| Formula | Space group | System | Functional | Remark | Result | experimental value |
|---|---|---|---|---|---|---|
| La2Rh2In | P4/mbm | (100) surface, 3.8 Å film | optB88-vdW | - | computed E_gap 0.00 eV | - |
| Hf5In3 | Cmmm, #65 | neutral vacant Hf site (Va_Hf) (site 2 of 3), 32-atom supercell | r²SCAN | - | DOS within ~0.4 eV of EF 0.798 states/eV per atom | - |
| YAgSSe | R-3m, #166 | - | PET-MAD-S 1.6 (machine-learned potential) | - | lowest zone-center optical phonon frequency (negative if imaginary) 49.10 cm^-1 | - |
| AgCu2Al(100) surface | Pmmn, #59 | 8.6 Å thick film | HSEsol | - | DOS within ~0.2 eV of EF 0.307 states/eV per atom | - |
| RuAl2 | I4/mmm, #139 | Pb dopant on a Ru site (Pb_Ru), 1 out of 16 | r²SCAN | - | energy of substitution 5.93 eV | - |
| VRu3Si2 | P4/mmm | (110) surface, 4.1 Å film | PBEsol | - | DOS within ~0.2 eV of EF 0.877 states/eV per atom; largest single-site spin moment (m_max) 0.000 Bohr magnetons | - |
| Li3SbO4 | P2/c, #13 | - | HSE06 | - | atomic volume 9.4 A^3/atom | volume 9.49 Å³/atom (293 K, diffraction) |
| RhPt2(101) surface | I4_1/amd, #141 | 7.6 Å thick film | TM | doubtful: it includes the strain energy of another functional's geometry | surface energy 2.76 J/m² | - |
| PdAuIn4(101) surface | P4/mmm, #123 | 7.4 Å thick film | PBEsol | - | surface energy 0.76 J/m² | - |
| CoSnF6 | R-3, #148 | - | HSE06 | - | computed E_gap 3.73 eV | - |
| CaIrGaSn(010) surface | Cmc2_1, #36 | 10.5 Å thick film | HSEsol+SOC | doubtful: it includes the strain energy of another functional's geometry | surface energy 0.88 J/m² | - |
| NiAuSn6(10-10) surface | R-3, #148 | 3.7 Å thick film | PBEsol | doubtful | DOS within ~0.2 eV of EF 0.409 states/eV per atom | - |